Calculated properties

LuGaGe in P-6m2 by DFT (PBEsol) => theoretical bandgap 0.00 eV
ordered Sn0.125Si0.375Ge0.5 in P-4m2, no. 115, -1.6% axial strain in the [001] direction by PET-MAD-S 1.6 (machine-learned potential) => mean atomic volume 23.0 Å^3/atom
WPI in P-6m2, no. 187 by rev-vdW-DF2 => mass per unit volume 9.289 g/cm^3, mean nearest-neighbor separation 2.631 angstrom, a-axis length 3.375 angstrom, unit-cell edge length c 12.38 angstrom, ⟨d_NN⟩ (P site, 3-fold coordination) 2.448 angstrom
tetragonal BaTiO3 in P4mm, no. 99 by HSEsol => theoretical bandgap 3.25 eV [lab value: band gap 3.1 eV (bulk)]
NbTaRuCo5 in Pmm2, no. 25 by MACE-MPA-0 (machine-learned potential) => mean atomic volume 12.7 Å^3/atom
SnC8Si in Cm by DFT (PBE) => near-Fermi-level density of states (DOS, window half-width ≈ 0.2 eV) 0.051 states/eV per atom
VMo4Si10 in I4/mmm by PET-OMAD-S (machine-learned potential) (remark: without LO-TO splitting) => highest Γ-point phonon frequency 419 cm⁻¹
CaMg4Nd in F-43m, no. 216 by DFT (PBEsol) (remark: not the ground state) => near-Fermi-level density of states (DOS, window half-width ≈ 0.2 eV) 1.620 states/eV per atom, degree of spin polarisation around E_F 51.26 %, largest local magnetic moment (spin contribution) 3.293 μB
MnCoNi2B4 in Pm, no. 6 by DFT (PBE) => near-Fermi-level density of states (DOS, window half-width ≈ 0.2 eV) 0.425 states/eV per atom, degree of spin polarisation around E_F -16.89 %, largest local magnetic moment (spin contribution) 0.886 μB
2H-Si by rSCAN (remark: doubtful: it includes the strain energy of another functional's geometry) => energy difference ΔE relative to the diamond-type (A4) structure 13.31 meV/atom
Co2AgPd in P-6m2, no. 187, uniaxial ε_[1-100] = +1.6%, ε_⊥ = 0 by MACE-MPA-0 (machine-learned potential) => energy difference ΔE with respect to the unstrained lattice 2.735 meV/atom, uniaxial stress (+ tensile, − compressive) 3.800 GPa
FeCoB2 in Pmn21, no. 31 by DFT (PBEsol) => maximum first-shell bond length around boron 1.812 angstrom
ordered Hf0.2Zr0.8O2 in I4/mmm, no. 139 by DFT (PBEsol) => conduction-band effective mass 0.80 m_0
Ga4B3P7 in Cm, no. 8, -1.5% axial strain in the [001] direction by DFT (PBE) => theoretical bandgap 0.65 eV
Pt2SSe3 in P21/m by rev-vdW-DF2 => near-Fermi-level density of states (DOS, window half-width ≈ 0.4 eV) 0.287 states/eV per atom, energy relative to the P2/m ordering -1.337 meV/atom
Co6ZrSiGe5 in P6mm, no. 183 by SCAN => mean atomic volume 12.6 Å^3/atom
SnCSi6 in P-42m, -1.5% biaxial strain in the (001) plane by SevenNet-l3i5 (machine-learned potential) => energy difference ΔE with respect to the unstrained lattice 3.034 meV/atom, mean in-plane stress (negative in compression) -1.698 GPa
α-TiO in C2/m, no. 12, +1% equibiaxial strain in (001) by r2SCAN meta-GGA (remark: doubtful) => near-Fermi-level density of states (DOS, window half-width ≈ 0.2 eV) 0.270 states/eV per atom
InGaO3 in R-3, +2% biaxial strain in the (0001) plane, other dimensions held by SevenNet-l3i5+D3(BJ) (machine-learned potential) => lowest zone-center optical phonon frequency (negative if imaginary) 123.3 cm⁻¹
SnIn2Te4, ultrathin sheet by revPBE => theoretical bandgap 0.00 eV
Pb2NiWO6 in Fm-3m, no. 225, -2% axial strain in the [001] direction by r2SCAN meta-GGA => theoretical bandgap 2.20 eV
In3Al2N2Sb3 in Imm2, no. 44 by PET-OMat-S (machine-learned potential) => mean atomic volume 24.2 Å^3/atom
ZrNbSi2 in Immm by DFT (PBEsol) => ΔH_f -0.52 eV per atom
Rb3TaO8 in I-42m, no. 121 by r2SCAN meta-GGA => mean atomic volume 16.8 Å^3/atom [lab value: volume 16.76 Å³/atom (diffraction)]